First-principles data

Calculations on Zr4Sc2C3 in C2/m, No. 12 with DFT (LDA) yield an average volume per atom of 16.4 A^3/atom.

Calculations on GaAl3N2P2 in Pm, No. 6 (+1.5% uniaxial strain along [001]) with revM06 yield a calculated minimum direct band gap of 3.094 eV.

With DFT-HSE06, we obtain for Ga2AlBi3 in Pmm2, No. 25 (on the lattice of Ga2AlSb3) a density of states N(E) averaged over approximately EF ± 0.4 eV of 0.034 states/eV per atom.

Calculations on BN in F-43m, No. 216 (+2.4% uniaxial strain along [111]) with DFT (LDA) yield a strain energy per atom of 10.07 meV/atom and an applied uniaxial stress (σ > 0 for tension) of 22.85 GPa.

With DFT-PBEsol, we obtain for Ga4BSb5 in R3m, No. 160 a density of states N(E) averaged over approximately EF ± 0.2 eV of 0.040 states/eV per atom, a shear modulus (VRH average) of 34.09 GPa, an aggregate Young's modulus Y (VRH) of 85.43 GPa, a single-crystal elastic constant C11 of 104.0 GPa, a single-crystal elastic constant C12 of 35.33 GPa and a single-crystal elastic constant C13 of 29.18 GPa.

With r²SCAN+rVV10, we obtain for Cs2ZrBr5I in I4mm, No. 107 (+0.8% biaxial strain in the (100) plane) a calculated minimum direct band gap of 2.684 eV.

With DFT-r2SCAN, we obtain for ZrSnO4 in I-4m2, No. 119 (+0.8% biaxial strain in the (001) plane) a relative change in the (001) interplanar spacing of -0.934 %.

With DFT-r2SCAN, we obtain for LaInSi2 in P-3m1, No. 164 (-1.5% biaxial strain in the (11-20) plane) a relative change in the (11-20) interplanar spacing of 1.264 %.

With G0W0+BSE, we obtain for KSeO2F in P21/m, No. 11 (+1.6% uniaxial strain along [100]) an electron–hole binding energy of the lowest direct excitonic state of 2.666 eV, a lowest bright exciton energy of 4.516 eV and a refractive index at λ = 589 nm from the Bethe–Salpeter equation of 1.578.

Calculations on Sc2MnRu2Sn in P-3m1, No. 164 with DFT-HSE06 (remark: without LO-TO splitting) yield a highest phonon wavenumber at q = 0 (without LO–TO splitting) of 272 1/cm.

With DFT-HSE06, we obtain for BiFeO3 in R-3c, No. 167 an average volume per atom of 11.9 A^3/atom. Experiment gives BiFeO3 (R3c) a volume of 12.48 Å³/atom (diffraction).

Calculations on Ga2GeTe in I-42d, No. 122 with CAM-B3LYP yield a calculated band gap Eg of 3.09 eV.

With DFT-HSE06, we obtain for Nb3Ru in Fm-3m, No. 225 an average volume per atom of 16.4 A^3/atom.

With HISS, we obtain for Nb2Mn in I4/mcm, No. 140 a calculated band gap Eg of 0.00 eV.

With DFT-r2SCAN, we obtain for CaCoPH in R-3m, No. 166 an average volume per atom of 14.4 A^3/atom.

With DFT-r2SCAN, we obtain for NaSrAlH6 in F-43m, No. 216 (+3% shear strain between [001] and [110]) (remark: without LO-TO splitting) a highest phonon wavenumber at q = 0 (without LO–TO splitting) of 1585 1/cm.

Calculations on MgAl2SnO6 in R3, No. 146 (+1.5% biaxial strain in the (0001) plane, other dimensions held) with DFT-r2SCAN yield an ε(0) of 11.5.

Calculations on white P in P-1 with PET-MAD-S 1.6+D3(BJ) (machine-learned potential) (remark: without LO-TO splitting) yield a highest phonon wavenumber at q = 0 (without LO–TO splitting) of 621 1/cm. Experimentally, P (orthorhombic A17 black phosphorus, Cmce) has a highest zone-centre phonon of 467 cm⁻¹ (Raman).

With DFT-r2SCAN, we obtain for Al3PN2 in P3m1, No. 156 a density of states N(E) averaged over approximately EF ± 0.2 eV of 0.084 states/eV per atom.

Calculations on CaSnTe2 in P4/mmm, No. 123 with DFT-r2SCAN yield a calculated band gap Eg of 0.43 eV.

With DFT-r2SCAN, we obtain for Zr4In in I4/m, No. 87 a density of states N(E) averaged over approximately EF ± 0.4 eV of 1.069 states/eV per atom and a Γ-point frequency of the computational cell's topmost phonon branch of 201.1 1/cm.

Calculations on Ba2LuPO6 in Fm-3m, No. 225 (+1.6% biaxial strain in the (001) plane) with DFT-r2SCAN yield a strain energy per atom of 6.108 meV/atom and a mean in-plane normal stress in the tension-positive convention of 4.705 GPa.

With DFT-HSE06, we obtain for TiNbAu in P-3m1, No. 164 an average volume per atom of 16.8 A^3/atom.

Calculations on BaTiO3 in Amm2, No. 38 with DFT-r2SCAN yield a lattice parameter a of 3.964 Å, a b lattice parameter of 5.715 Å, a c-axis length of 5.747 Å, a density of 5.949 g/cm^3 and a mean nearest-neighbor separation of 2.064 Å. As measured, it has a = 3.99, b = 5.669, c = 5.682 Å (diffraction, on the paper's own axes). As measured, BaTiO3 (perovskite, P4mm) has a density of 6.02 g/cm³.

Calculations on InGaSSe2 in Cc, No. 9 (-1.5% biaxial strain in the (010) plane) with r²SCAN+D3(BJ) yield an ε(0) of 11.0.

With MACE-MPA-0+D3(BJ) (machine-learned potential), we obtain for Cu2Se in Pn-3m, No. 224 an average volume per atom of 22.8 A^3/atom. Experimentally, Cu2Se (F-43m) has a volume of 16.60 Å³/atom (diffraction).

Calculations on Ca2Ga4Se3S5 in Pm with DFT-PBEsol yield a bulk modulus B of 41 GPa.

Calculations on PtPdTe4 in P-3m1, No. 164 with rSCAN (remark: doubtful: the average over energy may be far from the value at the Fermi level itself, and can even change the other way) yield a density of states N(E) averaged over approximately EF ± 0.2 eV of 0.430 states/eV per atom.

Calculations on Al2SnS in I-42d, No. 122 with DFT-r2SCAN yield a hole effective mass (harmonic mean over directions) of 1.193 m0.

With rev-vdW-DF2, we obtain for skippenite (Bi2Se2Te) (at 3 GPa) (remark: without LO-TO splitting) a highest phonon wavenumber at q = 0 (without LO–TO splitting) of 173 1/cm. As measured, Bi2Se2Te (rhombohedral tetradymite-type, R-3m) at ambient pressure has a highest zone-centre phonon of 159 cm⁻¹ (300 K, polarised micro-Raman).

Calculations on Hf3C2N in I4/mmm with SevenNet-l3i5 (machine-learned potential) yield a shear modulus (VRH average) of 155.9 GPa, an aggregate Young's modulus Y (VRH) of 388.4 GPa, a single-crystal elastic constant C11 of 457.2 GPa, a single-crystal elastic constant C12 of 181.9 GPa, a single-crystal elastic constant C13 of 132.4 GPa and a single-crystal elastic constant C33 of 486.0 GPa.

Calculations on Ag (+2% uniaxial strain along [110]) with DFT-r2SCAN yield an EPC constant λ of 0.146 and an electronic mean free path ℓ at 300 K of 48.12 nm. Experiment gives unstrained Ag (Fm-3m) an electron–phonon coupling constant of 0.1 (empirical, from tunnelling, Tc and specific heat).